First-principles data

At the PBEsol level, cubic RbCdF3 (Pm-3m) shows a polycrystalline shear modulus in the Voigt-Reuss-Hill approximation of 24.18 GPa, a VRH Young's modulus of 64.24 GPa, a C$_{11}$ of 116.8 GPa, a C$_{12}$ of 35.11 GPa, a C$_{44}$ of 16.78 GPa and an ω$_{max}$(Γ) of the simulation cell of 492.3 1/cm. As measured, it has a shear modulus of 25.7 GPa, a C11 of 109.6 GPa, a C12 of 37.3 GPa and a C44 of 20.4 GPa.

At the SevenNet-0 (machine-learned potential) level, CaSrNF (#160) shows a polycrystalline shear modulus in the Voigt-Reuss-Hill approximation of 25.53 GPa, a VRH Young's modulus of 66.99 GPa, a C$_{11}$ of 116.7 GPa, a C$_{12}$ of 44.74 GPa, a C$_{13}$ of 31.04 GPa and a C$_{33}$ of 93.39 GPa.

According to SevenNet-0 (machine-learned potential), Ir$_{2}$PtNiGe$_{4}$ (#6) has a polycrystalline shear modulus in the Voigt-Reuss-Hill approximation of 29.88 GPa, a VRH Young's modulus of 83.51 GPa, a VRH Poisson's ratio of 0.398, a polycrystalline longitudinal sound velocity of 3.781 km/s, a v$_{t}$ (polycrystal) of 1.559 km/s and a Debye characteristic temperature from elastic data of 209.8 K.

According to PET-OMAD-S (machine-learned potential), KSrCl$_{3}$ (#127) has a polycrystalline shear modulus in the Voigt-Reuss-Hill approximation of 9.14 GPa, a VRH Young's modulus of 24.16 GPa, a C$_{11}$ of 28.76 GPa, a C$_{12}$ of 22.74 GPa, a C$_{13}$ of 9.56 GPa and a C$_{33}$ of 65.88 GPa.

According to MACE-MPA-0 (machine-learned potential), Mn$_{2}$PtGa (#47) has a polycrystalline shear modulus in the Voigt-Reuss-Hill approximation of 63.39 GPa, a VRH Young's modulus of 163.5 GPa, a VRH Poisson's ratio of 0.289, a polycrystalline longitudinal sound velocity of 4.437 km/s, a v$_{t}$ (polycrystal) of 2.415 km/s and a Debye characteristic temperature from elastic data of 330.3 K.

According to PET-OMat-S (machine-learned potential), Rb$_{2}$PdBr$_{4}$ (rubidium tetrabromopalladate(II)) (#123) has a polycrystalline shear modulus in the Voigt-Reuss-Hill approximation of 5.26 GPa, a VRH Young's modulus of 13.15 GPa, a C$_{11}$ of 17.97 GPa, a C$_{12}$ of 3.00 GPa, a C$_{13}$ of 5.15 GPa and a C$_{33}$ of 16.66 GPa.

At the MACE-MPA-0+D3(BJ) (machine-learned potential) level, BaSrOTe (#123) shows a polycrystalline shear modulus in the Voigt-Reuss-Hill approximation of 27.60 GPa, a VRH Young's modulus of 67.64 GPa, a C$_{11}$ of 87.63 GPa, a C$_{12}$ of 33.57 GPa, a C$_{13}$ of 10.32 GPa and a C$_{33}$ of 87.95 GPa.

At the SCAN level, rock-salt germanium(II) sulfide (#225) shows a polycrystalline shear modulus in the Voigt-Reuss-Hill approximation of 53.18 GPa, a VRH Young's modulus of 127.8 GPa, a C$_{11}$ of 190.7 GPa, a C$_{12}$ of 11.63 GPa and a C$_{44}$ of 37.00 GPa.

At the rigid-ion Morse (force field) level, ZrGeSi2O8 (C2) shows a polycrystalline shear modulus in the Voigt-Reuss-Hill approximation of 12.37 GPa, a VRH Young's modulus of 16.52 GPa, a VRH Poisson's ratio of -0.333, a polycrystalline longitudinal sound velocity of 2.574 km/s, a v$_{t}$ (polycrystal) of 2.035 km/s and a Debye characteristic temperature from elastic data of 255.1 K.

At the EAM (force field) level, PtCuAl (P3m1) (remark: doubtful: it relaxed to a cell whose proportions differ from the given one's by over 8%) shows a polycrystalline shear modulus in the Voigt-Reuss-Hill approximation of 45.95 GPa, a VRH Young's modulus of 124.9 GPa, a C$_{11}$ of 236.1 GPa, a C$_{12}$ of 129.9 GPa, a C$_{13}$ of 96.81 GPa and a C$_{33}$ of 214.8 GPa.

According to PET-MAD-S 1.6+D3(BJ) (machine-learned potential), Ga4TeSeS2 (P3m1) has a polycrystalline shear modulus in the Voigt-Reuss-Hill approximation of 18.67 GPa, a VRH Young's modulus of 46.70 GPa, a C$_{11}$ of 96.24 GPa, a C$_{12}$ of 26.21 GPa, a C$_{13}$ of 11.98 GPa and a C$_{33}$ of 32.18 GPa.

At the PBEsol level, ordered Ga$_{0.5}$Al$_{0.5}$As$_{0.25}$Sb$_{0.75}$ (#160) shows a polycrystalline shear modulus in the Voigt-Reuss-Hill approximation of 32.19 GPa, a VRH Young's modulus of 81.13 GPa, a C$_{11}$ of 104.9 GPa, a C$_{12}$ of 34.67 GPa and a C$_{13}$ of 29.02 GPa.